Computed values

With DFT-LDA, we obtain for CuCrNI (space group R3m) (at 4 GPa) (remark: not the ground state) a total magnetic moment per atom of 0.8 Bohr magnetons per atom.

Calculations on tetragonal tin(II) oxide (-1.5% biaxial strain in the (001) plane) with DFT-LDA yield a softest optical mode frequency at q = 0 (negative if unstable) of 118.0 cm^-1.

With rev-vdW-DF2, we obtain for ReMoS$_{2}$Se$_{2}$ (space group P3m1) a volume of 19 Å^3/atom.

Calculations on L10 ZnNi (-1.6% biaxial strain in the (001) plane) with DFT (PBEsol) yield an electronic DOS in a window of about ±0.2 eV centered on the Fermi energy of 0.334 states/eV per atom and a mean carrier speed at the Fermi energy of 7.038 10⁵ m/s.

Calculations on MoSnO$_{5}$ (space group Amm2) (at 15 GPa) with DFT-LDA yield a volume of 13 Å^3/atom.

With HSE06 hybrid DFT, we obtain for GaSc$_{3}$As$_{4}$ (space group P3m1) (on the lattice of In3GaAs4) a calculated band gap E$_{g}$ of 1.6 eV.

Calculations on ordered In$_{0.5}$Al$_{0.5}$P$_{0.75}$Sb$_{0.25}$ (space group Amm2) (Ima2 order) with rev-vdW-DF2 yield a volume of 26 Å^3/atom.

With PET-OMAD-S (machine-learned potential), we obtain for CdMg$_{2}$PI$_{2}$Cl (space group P4/mmm) (remark: without LO-TO splitting) a highest Γ-point phonon frequency of 222 cm^-1.

Calculations on WNbS$_{2}$Se$_{2}$ (space group Pm) (-1.5% uniaxial strain along [010]) with PBE+D3(BJ) yield a maximum first-shell S–neighbour separation r$_{max}$ of 2.442 angstrom and a mean lateral strain ε$_{lat}$ of 0.285 %.

Calculations on MoSeTe (space group P$\bar{6}$m2) (-1% biaxial strain in the (0001) plane) with DFT-LDA yield a ΔE vs. the undeformed cell of 3.035 meV/atom and a half-trace of the in-plane stress tensor (compression negative) of -2.110 GPa.

With r2SCAN meta-GGA, we obtain for cubic perovskite caesium calcium fluoride a softest optical mode frequency at q = 0 (negative if unstable) of 95.55 cm^-1.

With r²SCAN+D4, we obtain for ordered Hg$_{0.125}$Mg$_{0.875}$Te (space group Pm) an electron effective mass of 0.20 m_0.

With DFT (PBE), we obtain for purple plague (AuAl2) (space group Fm-3m) a volume of 19 Å^3/atom. In experiments on AuAl2 (Fm-3m), the volume is 18.00 Å³/atom (diffraction).

Calculations on Co$_{4}$B$_{3}$ (space group C2/c) (+1% uniaxial strain along [001], other dimensions held) with DFT (PBE) yield a calculated band gap E$_{g}$ of 0.0 eV.

Calculations on CrMnP$_{2}$ (space group P$\bar{3}$m1) with DFT (PBE) yield a volume of 12 Å^3/atom.

Calculations on PbCdSTe (space group P3m1) with r2SCAN meta-GGA yield a harmonic average of the effective mass of holes over crystal directions of 0.424 m_0.